DFT results

With MACE-MPA-0 (machine-learned potential), we obtain for moncheite (platinum ditelluride) a volume per atom of 26.1 Å³/atom. Measurements on it find a volume of 24.43 Å³/atom (diffraction).
Calculations on Li2VNbO6 (space group Fm-3m) with rSCAN (remark: doubtful) yield an electron effective mass m* of 0.42 m_0.
Calculations on cinnabar mercury telluride (-0.5% biaxial strain parallel to (0001)) with SevenNet-0 (machine-learned potential) yield an energy difference ΔE with respect to the unstrained lattice of 0.127 meV atom⁻¹ and a mean biaxial stress (tension positive) of -0.123 GPa.
With PBE0, we obtain for GeSiN$_2$O (space group Cm, No. 8) (-2.4% biaxial strain parallel to (001)) a calculated band gap E$_g$ of 6.40 eV.